According to DFT-r2SCAN, the (121) surface of SrZrO3 in Pnma has a surface formation energy of 1.3 J/m2.
According to derived from r2SCAN and from the RPA on formation and cohesion (on r2SCAN's orbitals), the scandium gallium nitride ScGa7N8 in Cm has an absolute difference between the RPA and DFT formation energies of 0.033 eV per atom.
According to r2SCAN+rVV10, NbTe4Br in C2/c has a cell volume per atom of 31 A^3/atom.
At the DFT-r2SCAN level, a (010) slab of Hf3MoZn2 intermetallic in Cmmm shows a surface formation energy of 2.0 J/m2.
At the DFT-r2SCAN level, γ-FeLiO2 in I4_1/amd shows a bulk modulus of 139 GPa. Measurements on FeLiO2 (disordered rock salt, Fm-3m) find a bulk modulus of 152.8 GPa (300 K, synchrotron powder XRD).
At the r2SCAN+U level, KNiPO4 in Pna21 shows a bulk modulus of 59 GPa.
At the DFT-r2SCAN level, a (001) slab of Y3Ni2Zn9 intermetallic in Immm (no spin) shows a workfunction of 3.2 eV.
According to DFT-r2SCAN, wurtz-stannite Cu2MnSe4Si has a density of 5.03 g/cc, an energy above the convex hull of competing phases of 3 meV per atom and a crystal binding energy relative to isolated atoms of 3.74 eV per atom.
At the DFT-r2SCAN level, the lanthanum niobium silicide LaNbSi3 in P6_3/mmc shows a total magnetic moment per atom of 0.0 μB per atom.
At the evGW0 level, KC6O3NH4 in P2_1/c shows a theoretical band gap Eg of 4.3 eV.
At the DFT-r2SCAN level, rutile O2Ru shows a cell volume per atom of 10 A^3/atom. Experiment gives it a volume of 10.45 Å³/atom (diffraction).
According to HSE06+D3, CuGa3As2Te2 in P-4m2 has a theoretical band gap Eg of 1.1 eV.
At the r2SCAN+rVV10 level, chalcopyrite As2SiZn shows a bulk modulus of 80 GPa.
According to DFT-r2SCAN, the (210) A15 Mo3Sn surface has a workfunction of 4.3 eV.
According to DFT-r2SCAN, CuGa3P2Se2 in C2 has a total magnetic moment per atom of 0.0 μB per atom.
According to r2SCAN+rVV10, the barium magnesium selenide BaMg2Se3 in Immm has a bulk modulus of 51 GPa.
According to OFR2, SrAuAl6 intermetallic in P4/mmm has a magnetization of 0.00 T and a magnitude of the spin polarization at the Fermi level of 0.00 %.
At the GW (G0W0@r2SCAN) level, Ca(H2PO4)2·H2O in P-1 shows a theoretical band gap Eg of 9.4 eV.
According to DFT-r2SCAN, Dy2AlS in Cmcm has a heat of formation of -1.4 eV per atom.
According to PBEsol+DMFT at 600 K with a fixed double counting, the zirconium titanium sulfide ZrTi2S in Cmcm has a magnetic-ion character at the poorer band edge in DMFT, set to 0 if gapless or if a wide band determines the gap of 0.00 %.
At the r2SCAN+rVV10 level, CaO5SiTi in C2/c shows a density of 3.57 g/cc and a crystal binding energy relative to isolated atoms of 6.65 eV per atom. As measured, CaO5SiTi (C2/c) has a density of 3.5 g/cm³ (titanite).
At the DFT-r2SCAN level, MnAlB in Cmcm shows a density of 4.89 g/cc, an energy above the convex hull of competing phases of 32 meV per atom, a crystal binding energy relative to isolated atoms of 4.64 eV per atom and a density of states at the Fermi level of 0.26 per eV per atom.
At the DFT-HSE06 level, the cesium cobalt oxide Cs2CoO3 in Cmce shows a theoretical band gap Eg of 3.1 eV.
According to DFT-r2SCAN, the neodymium manganese silicide NdMnSi in P4/nmm (remark: 4f moments left out) has a total magnetic moment per atom of 0.0 μB per atom.